Simulation summary

[rev-vdW-DF2] ZrTi4Ir (space group C2/m) (remark: doubtful: it includes the strain energy of another functional's geometry): formation energy = -0.37 eV per atom
[LDA] Sr₂OSe (space group Cmcm, #63) (remark: doubtful: it includes the strain energy of another functional's geometry): formation energy = -2.45 eV per atom
[LDA] Mg₂Al₂S₃Te₂ (space group P3̄m1, #164): formation energy = -1.05 eV per atom
[HSE06] Ni-Cu-Sn compound NiCu₂Sn₄ (space group R3̄m, #166) (remark: doubtful: it includes the strain energy of another functional's geometry): formation energy = -0.04 eV per atom
[MACE-MPA-0 (machine-learned potential)] MnFe2Co2 (space group Fmmm): formation energy = 0.07 eV per atom
[vdW-DF3-opt1] AgCu4Zn5 (space group P4/mmm) (remark: doubtful: it includes the strain energy of another functional's geometry): formation energy = -0.08 eV per atom
[HSE06] Rb-In compound Rb₂In₃ (space group I4/mmm, #139): formation energy = -0.19 eV per atom
[MACE-MPA-0+D3(BJ) (machine-learned potential)] HfZrS₃Se (space group C2/m, #12): formation energy = -1.60 eV per atom
[r2SCAN] tetragonal CaCl₂: formation energy = -2.74 eV per atom [observed: CaCl2 (Pnnm): formation enthalpy -798 kJ/mol, or -2.76 eV/atom (298 K)]
[HSE06] Hg3SeTe2 (space group Imm2) (remark: doubtful: it includes the strain energy of another functional's geometry): formation energy = -0.29 eV per atom
[vdW-DF3-opt2] magnesium zinc telluride (MgZnTe₂) (space group Pna2₁, #33) (remark: doubtful: it includes the strain energy of another functional's geometry): formation energy = -0.63 eV per atom
[r2SCAN] calcium yttrium selenide (CaY₆Se₈) (space group Fm3̄m, #225): formation energy = -2.15 eV per atom
[rVV10] lead manganese bromide (PbMn₂Br₆) (space group C2/m, #12), sheet, 1L: formation energy = -0.97 eV per atom
[rSCAN] proustite (Ag₃AsS₃) (remark: doubtful: it includes the strain energy of another functional's geometry): formation energy = -0.17 eV per atom [observed: formation enthalpy -111 kJ/mol, or -0.165 eV per atom (by high-temperature calorimetry)]
[HSE06] Sc2AgGa2 (space group P4/mbm) (remark: doubtful: it includes the strain energy of another functional's geometry): formation energy = -0.57 eV per atom
[r²SCAN+SOC] La-Au-Sn compound La₃Au₄Sn₂ (space group C2/m, #12) (remark: doubtful: it includes the strain energy of another functional's geometry): formation energy = -0.94 eV per atom
[SevenNet-0 (machine-learned potential)] Cu4AlGa3Te8 (space group C2): formation energy = -0.32 eV per atom
[vdW-DF2] calcium boride (CaB₄) (space group Pnma, #62): formation energy = -0.34 eV per atom
[HSE06] CaHSBr (space group P63mc): formation energy = -1.49 eV per atom
[r2SCAN] LaY3Au4Ge4 (space group C2/m): formation energy = -0.92 eV per atom
[PET-OMat-S (machine-learned potential)] Y-Sc-Ag compound Y₃ScAg₂ (space group P4/mmm, #123): formation energy = -0.20 eV per atom
[PBEsol] Mg-Zn-Ga compound Mg₃ZnGa₄ (space group Immm, #71): formation energy = -0.07 eV per atom
[PET-MAD-S 1.6 (machine-learned potential)] La₄PtSeTeS (space group Imma, #74): formation energy = -1.89 eV per atom
[BEEF-vdW] In₂SnGeGa₂Te₆ (space group Amm2, #38): formation energy = -0.21 eV per atom